Simulation summary

BaPt5Au7 (Imm2, orthorhombic) by r2SCAN => mean atomic volume 18.7 Å³ per atom
Na3Sc3TiTe8 (R-3m) by r2SCAN+rVV10 => mean atomic volume 29.5 Å³ per atom
Hf6Co5Ru (Immm, orthorhombic) by r2SCAN => mean atomic volume 16.1 Å³ per atom
Hf3Mn2Co (Pmmm, orthorhombic) by r2SCAN => mean atomic volume 16.2 Å³ per atom
GdHS (P63/mmc, hexagonal) by r2SCAN => mean atomic volume 15.7 Å³ per atom
Y3Mg2Rh3Zn (Amm2) by r2SCAN => mean atomic volume 19.9 Å³ per atom
NdGeSi (Imma, orthorhombic) by r2SCAN => mean atomic volume 21.9 Å³ per atom
Rb2SrAg2H6 (R-3m) by r2SCAN => mean atomic volume 19.4 Å³ per atom
Pb2YSbO6 (C2/c, monoclinic) by r2SCAN => mean atomic volume 14.5 Å³ per atom; vs measured: volume = 14.33 Å³/atom (300 K, diffraction)
UHf3Se8 (C2/m, monoclinic) by r2SCAN+rVV10 => mean atomic volume 27.1 Å³ per atom
W4Rh5Zn (P4/mmm, tetragonal) by r2SCAN => mean atomic volume 14.4 Å³ per atom
Ce2SiBr2 (R-3m, rhombohedral) by r2SCAN+rVV10 => mean atomic volume 32.1 Å³ per atom
CoV3(PO4)6 (P1, triclinic) by r2SCAN+U => mean atomic volume 12.6 Å³ per atom
K3P6N11 (P4132, cubic) by r2SCAN => mean atomic volume 14.1 Å³ per atom
Mn3Rh4Zn (Pmmm, orthorhombic) by r2SCAN => mean atomic volume 13.7 Å³ per atom
C20H30N8O8 (P-1) by r2SCAN+rVV10 => mean atomic volume 8.9 Å³ per atom
Au14InGe (Amm2) by r2SCAN => mean atomic volume 17.8 Å³ per atom
Sr2NiZnN (P4/mmm, tetragonal) by r2SCAN => mean atomic volume 21.1 Å³ per atom
AgVO2F2 (P21/m, monoclinic) by r2SCAN => mean atomic volume 13.1 Å³ per atom
ZrRuIrZn (Pmmm, orthorhombic) by r2SCAN => mean atomic volume 15.3 Å³ per atom
Cs4NaNp3O12 (Immm, orthorhombic) by r2SCAN => mean atomic volume 17.5 Å³ per atom
La8IrAu2C (P-1, triclinic) by r2SCAN => mean atomic volume 30.6 Å³ per atom
Y5Sn (Cmmm) by r2SCAN => mean atomic volume 30.3 Å³ per atom
Ag2V2O7 (C2/m) by r2SCAN => mean atomic volume 13.7 Å³ per atom
CoMnGaO4 (P4122, tetragonal) by r2SCAN+U => mean atomic volume 10.6 Å³ per atom
Cs3Eu4Cl12 (Im-3, cubic) by r2SCAN+rVV10 => mean atomic volume 35.6 Å³ per atom
BaIr4Se8 (C2/m, monoclinic) by r2SCAN => mean atomic volume 21.5 Å³ per atom
C13H14N2O3S (P-1, triclinic) by r2SCAN+rVV10 => mean atomic volume 9.1 Å³ per atom
LiAlTeSe (Cc, monoclinic) by r2SCAN+rVV10 => mean atomic volume 26.1 Å³ per atom
Y2Mg3Ga4 (Cmce, orthorhombic) by r2SCAN => mean atomic volume 20.9 Å³ per atom
MnNi12Sb3 (P4/mmm) by r2SCAN => mean atomic volume 12.2 Å³ per atom
Ni2NbSn (Fm-3m, cubic) by r2SCAN => mean atomic volume 14.5 Å³ per atom; vs measured: volume = 14.58 Å³/atom (diffraction)